Crystal, Symmetry, Functional, Atomic volume [Å^3/atom], experiment
Pd2NpSb, Cm, r²SCAN+rVV10, 21.0, -
Ga2BaGeTe5, P-1, DFT-r2SCAN, 35.9, -
Sn2MoNb, I4/mmm, DFT-r2SCAN, 20.4, -
gallium sesquioxide, Fddd, DFT-r2SCAN, 10.3, "Ga2O3 (C2/m): volume 10.44 Å³/atom (273 K, diffraction)"
GaV3Hf2, P6_3/mmc, DFT-r2SCAN, 16.7, -
RhBa3As3, P6_3, DFT-r2SCAN, 36.0, -
NbCaO3F, Pna2_1, DFT-HSE06, 13.0, -
FeTi2N, R-3m, DFT-r2SCAN, 12.2, -
FeNaGe, Pmmn, DFT-r2SCAN, 19.3, -
MoSc4N4, I4/m, DFT-r2SCAN, 12.2, -
TiPd2TlO5, Imma, DFT-r2SCAN, 12.9, -
ScS2, Pnma, DFT-r2SCAN, 21.9, -
SnIn2ZnSb4, Pc, r²SCAN+rVV10, 32.8, -
NbGaCoS4, Pm, r²SCAN+rVV10, 19.1, -
ZrZnLa2O6, P2_1/c, r²SCAN+rVV10, 13.2, -
NO2, P-1, rev-vdW-DF2, 12.3, "NO2 (P21/c): volume 13.54 Å³/atom (228 K, diffraction)"
PtScGe3As9, Pm, r²SCAN+rVV10, 22.6, -
FeTiSnO6, P21/c, r²SCAN+U+rVV10, 11.5, -
SnAu2Cs2, I4/mmm, DFT-r2SCAN, 38.2, -
SnIrCo2, P3m1, DFT-r2SCAN, 15.2, -
AuBO2, P21/c, DFT-r2SCAN, 13.1, -
TaInTl2S5, P-1, DFT-r2SCAN, 29.9, -
AgNbO4, Pba2, DFT-r2SCAN, 12.8, -
Sb2SiS5, P-1, r²SCAN+rVV10, 25.7, -